First-principles data

r2SCAN run on WOsB2 in Amm2 finished: rigidity modulus = 128 GPa, elastic modulus (E) = 343 GPa
r2SCAN run on Ga₂AsSe in P4/mmm, tetragonal finished: volume per atom = 19 Å³ per atom
r2SCAN run on (010)-oriented InGaTe₃ surface in Cc, monoclinic finished: valence band maximum below the vacuum level = 5.2 eV
r2SCAN run on LuCd4O(BO3)3 in Cm finished: volume per atom = 12 Å³ per atom [expt.: volume 11.77 Å³/atom (293 K, diffraction)]
rev-vdW-DF2 run on Ge₃Te₄ in R3̄m, rhombohedral finished: net spin moment = 0.0 μB per atom
r2SCAN run on BeCdGe₂P₄ in I4̄, tetragonal finished: rigidity modulus = 51 GPa, elastic modulus (E) = 127 GPa
r2SCAN run on Hg₄TeSe₂S in I4̄2m, tetragonal finished: mass per unit volume = 7.70 g cm⁻³, energy above the convex hull of competing phases = 19 meV/atom, cohesion energy = 1.73 eV atom⁻¹, D(EF) = 0.01 per eV per atom
r2SCAN run on (010)-oriented Sc₄MgAg₃ surface in Pmmm, orthorhombic finished: surface formation energy = 1.2 J m-2
r2SCAN run on monocalcium silicate in Imma, orthorhombic finished: calculated band gap Eg = 5.0 eV
r2SCAN run on (103)-oriented BaMg₅Au₂ surface in Immm, orthorhombic finished: surface formation energy = 0.7 J m-2
Boltzmann equation in r²SCAN run on Na4Ca2MgGe2N6 in C2/m, temperature: 300 finished: average lattice thermal conductivity at 300 K (r2SCAN) = 4.91 W m⁻¹ K⁻¹, lattice contribution to the thermal conductivity along the least conducting axis at 300 K, calculated by solving the BTE with the r²SCAN functional = 3.48 W m⁻¹ K⁻¹, κL,max/κL,min at 300 K (r2SCAN, BTE) = 2.12, mean relative phonon linewidth at 300 K (r2SCAN) = 3.1 %, fractional contribution of intermode tunnelling to κph at T = 300 K from the phonon Boltzmann equation in r2SCAN = 13.00 %
r2SCAN run on BaGa₂As₂ in P2₁/c, monoclinic finished: calculated EP at the smallest direct gap = 0.26 eV
Boltzmann equation in r²SCAN run on erbium vanadate in I4₁/a, tetragonal finished: fractional contribution of intermode tunnelling to κph at T = 300 K from the phonon Boltzmann equation in r2SCAN = 5.33 %, κL,max/κL,min at 300 K (r2SCAN, BTE) = 1.21, lattice contribution to the thermal conductivity along the least conducting axis at 300 K, calculated by solving the BTE with the r²SCAN functional = 5.77 W m⁻¹ K⁻¹, r2SCAN BTE mode-averaged phonon linewidth normalized by frequency at 300 K = 1.74 %, average lattice thermal conductivity at 300 K (r2SCAN) = 6.59 W m⁻¹ K⁻¹
r²SCAN+U run on CaZnFe₂Ti₄O₁₂ in Immm, orthorhombic finished: volume per atom = 10 Å³ per atom
r2SCAN run on Gd₃GaO in Pnma, orthorhombic finished: mass per unit volume = 8.46 g cm⁻³, energy above the convex hull of competing phases = -4 meV/atom, cohesion energy = 5.09 eV atom⁻¹, D(EF) = 0.29 per eV per atom
phonons alone in r²SCAN, at 300 K run on Ca₅Au₂ in C2/c, monoclinic finished: electron MFP at 300 K from r²SCAN = 6.3 nm
r²SCAN+rVV10 run on Zn4Se3S in Pmn21 finished: formation energy per atom = -0.9 eV atom⁻¹
r²SCAN+rVV10, for the best-conducting or the mean polarisation run on RbSn₂Sb₂ in C2/m, monoclinic (remark: above a zero of ε1 at 0.85 eV that is too damped to count) finished: lowest plasmon energy ħω_p (highest-conductivity or averaged polarization) = 11.56 eV
HSE06 run on Ba₂Ag₂HfSe₅ in C2/m, monoclinic finished: calculated direct band gap = 1.28 eV
r²SCAN+rVV10 run on Nd₄ZnTe₃ in Pm3̄m, cubic finished: ωp,mid/ωp,max (principal values) = 1, α_sol (flat surface) = 54 %
r²SCAN+rVV10 with independent particles and HSE06's gap, where absorption reaches 1 per μm run on SiTeS in P21/c (remark: by direct transitions alone, 0.14 eV above the indirect gap) finished: photon energy at which the absorption coefficient reaches 1 μm⁻¹ = 2.81 eV
r²SCAN+rVV10 run on Nb₃Mo₃AlSn in Pmm2, orthorhombic finished: width of the photon-energy interval showing hyperbolic behaviour = 0.00 eV, chroma √(a*² + b*²) = 3, CIELAB L* = 79, CIELAB a* = 2, CIELAB yellow-blue coordinate b* = -2, smallest principal plasma frequency ħω_p = 2.08 eV
r2SCAN run on (110)-oriented alpha-trizinc divanadate surface finished: surface formation energy = 0.8 J m-2
HSE06 run on NdCdAsO in P4/nmm, tetragonal (remark: 4f levels left out) finished: calculated band gap Eg = 1.7 eV
AMSET without the carriers' screening of phonons (r²SCAN's bands fitted to HSE06's, with spin-orbit coupling) run on Cd4ZnSe5 in I-4, temperature: 900, bands: hse06, carriers: electrons, doping: 19 finished: n-type Seebeck coefficient S (10¹⁹ cm⁻³, 900 K, AMSET) = -186 uV/K, maximum n-type power factor at 900 K (AMSET) = 4.7 μW/(cm K²), n-type PF_max at 900 K (AMSET, best axis) = 4.7 μW/(cm K²), n-type power factor anisotropy at 900 K (AMSET, best-axis peak over worst-axis value at the same doping) = 1.0, peak n-type ZT at 900 K with an assumed lattice thermal conductivity = 0.33
r²SCAN+U run on BaCo₂(PO₄)₂·H₂O in C2, monoclinic finished: lowest optical phonon frequency ω_opt(Γ) = -183 cm⁻¹
r²SCAN+rVV10 run on Ga₂GeTe in I4̄2d, tetragonal, temperature: 300 finished: κph ∥ c (300 K, BTE, r2SCAN) = 9.55 W m⁻¹ K⁻¹
BSE on r²SCAN run on InVO4 in Cmcm finished: linear dichroism in O K-edge XAS = 3.30 Mb, redshift of the first oxygen K-edge peak from the conduction band onset by the Bethe-Salpeter equation = 2.8 eV
r2SCAN run on yttrium oxyselenide in P3̄m1, trigonal finished: incompressibility = 118 GPa
r²SCAN+rVV10 run on SrNi₂Ge in P6₃/mmc, hexagonal finished: formation energy per atom = -0.4 eV atom⁻¹
HSE06 run on La₂MgMnO₆ in R3̄, rhombohedral finished: calculated band gap Eg = 4.1 eV
PBEsol run on BaAg3Al5 in Cmcm finished: net spin moment = 0.0 μB per atom